At the r²SCAN+rVV10 level, L21 MnCo2Al (under biaxial strain of +2.4% in the (111) plane) shows a net magnetization of 1.06 μB/atom. In experiments on unstrained MnCo2Al (L2_1 Heusler, Fm-3m), the saturation moment per atom is 1.01 μB.

According to HSE, RbScF2Cl2 (P4/mmm, No. 123) has a mean atomic volume of 23.5 A^3/atom.

According to r²SCAN, 2H-CuAlO2 (P63/mmc) has a mean atomic volume of 9.9 A^3/atom. As measured, it has a volume of 9.99 Å³/atom (diffraction).

At the HSE level, ScNaTe2 (R3m, No. 160) shows a calculated Eg^dir of 2.111 eV.

At the r²SCAN level, In5AlP4Sb2 (P3m1) (+0.75% uniaxial strain along [1-100]) shows a unit-cell edge length a of 4.292 angstrom, a c-axis length of 21.06 angstrom, a density of 4.814 g/cm3, a mean nearest-neighbour distance of 2.570 angstrom, a shortest Al nearest-neighbour distance of 2.363 angstrom and a maximum first-shell Al–neighbour separation r_max of 2.561 angstrom.

According to HSE, HfTaVSi6 (P2, No. 3) has a mean atomic volume of 14.3 A^3/atom.

At the r²SCAN+SOC level, VRu2Zn (P4/mmm, No. 123) shows a mean atomic volume of 13.3 A^3/atom.

At the r²SCAN level, Sr3ZrAl2O9 (P-3m1, No. 164) shows a mean atomic volume of 12.0 A^3/atom.

According to rVV10, MnS2 (manganese disulfide) (R-3m, No. 166) (under biaxial strain of +2.4% in the (0001) plane) has a net magnetization of 0.99 μB/atom.

According to GGA-PBEsol, Nb3B4 (Immm) has a formation energy from the elements of -0.85 eV per atom.

According to mBJ, Na8SeO3 (Pm-3m, No. 221) (remark: doubtful) has a harmonic average of the effective mass of holes over crystal directions of 5.610 m0.

At the MACE-MPA-0 (machine-learned potential) level, Mg2BN2Br (C2/c, No. 15) (remark: without LO-TO splitting) shows a highest phonon wavenumber at q = 0 (without LO–TO splitting) of 1666 cm-1.

According to HSE, TaAgAl (P4/nmm) has a calculated band gap of 0.00 eV.

At the r²SCAN level, Ta4Hf3NbC4 (P1) shows a bulk modulus K of 213 GPa.

At the r²SCAN+D3(BJ) level, SbSeS (Cm, No. 8) shows a mean atomic volume of 26.8 A^3/atom.

At the r²SCAN level, Na4AgI5 (Immm, No. 71) shows a conduction-band effective mass of 0.35 m0.

According to GGA-PBEsol, SrCu2Sn (R-3m, No. 166) (remark: without LO-TO splitting) has a highest phonon wavenumber at q = 0 (without LO–TO splitting) of 207 cm-1.

According to GGA-PBEsol, cubic Laves phase SrPd2 (Fd-3m) has a λe-ph of 0.161 and an electronic mean free path ℓ at room temperature of 10.24 nm.

At the r²SCAN level, Ca3TaN3 (Cmcm) shows a lowest ω_opt(Γ) (< 0 if imaginary) of 32.84 cm-1, a directionally averaged lattice thermal conductivity κL at room temperature of 5.822 W/m·K and an average lattice thermal conductivity of the isotopically pure crystal at room temperature of 5.845 W/m·K.

According to r²SCAN-L, SrLaCdIn (F-43m) has a formation energy from the elements of -0.46 eV per atom.

At the DD-PBE0 level, ordered Sc0.5In0.25Al0.25N (P3m1, No. 156) shows a calculated Eg^dir of 3.051 eV.

At the r²SCAN+rVV10 level, SnSeS4 (P2/m, No. 10) (at 4 GPa) (remark: without LO-TO splitting) shows a highest phonon wavenumber at q = 0 (without LO–TO splitting) of 360 cm-1.

At the HSE06+BSE level, Rb2LiYF6 (Fm-3m, No. 225) shows a lowest direct exciton binding energy of 1.918 eV, an excitation energy of the lowest-lying bright excitonic state of 7.678 eV and a n(589 nm) with excitonic effects of 1.545.

At the DFT-LDA level, VAg4 (C2/m, No. 12) (remark: doubtful: it includes the strain energy of another functional's geometry) shows a formation energy from the elements of 0.28 eV per atom.